How well do first-principles methods describe double perovskite Sr2AlNbO6?

Lattice constant a. Experiment gives 7.786 Å (experimental cell edge). Calculations give 7.787 Å with DFT (r2SCAN), 7.849 Å with DFT (PBE), 7.918 Å with RPBE, 7.798 Å with revPBE+D3, 7.705 Å with HSE06+D3, 7.796 Å with PBE+D3, 7.692 Å with DFT-LDA, 7.739 Å with r2SCAN0, 7.772 Å with r2SCAN+D4, 7.77 Å with PBE0, 7.714 Å with HSEsol, 7.77 Å with hybrid DFT (HSE06), 7.836 Å with B3LYP and 7.765 Å with DFT (PBEsol).

Static dielectric constant. In the lab it is 31 (ceramic, microwave frequency) and 25 (ceramic, microwave frequency). Calculations give 24.5 with r2SCAN+D3, 24.4 with r2SCAN+rVV10, 35.1 with RPBE, 34 with revPBE, 31.1 with DFT (PBE), 26.9 with PBE0, 25.1 with r2SCAN+D4, 28.08 with DFT (PBEsol), 26.9 with hybrid DFT (HSE06), 25.2 with HSEsol, 24 with r2SCAN0, 25.6 with DFT (r2SCAN), 30.1 with B3LYP and 23.6 with HSE06+D3.